Simulation summary

antifluorite potassium selenide was studied in vdW-DF3-opt2, where its energy of formation equals -1.14 eV/atom. Experiment gives it a formation enthalpy of -395 kJ/mol (298 K).
Within HSE06 hybrid DFT, KClO4 in Pnma is found to have a lattice constant a of 8.938 Å, a lattice constant b of 5.774 Å and a lattice constant c of 7.367 Å. Experiment gives it a = 8.768, b = 5.624, c = 7.204 Å (120 K, diffraction, on the paper's own axes).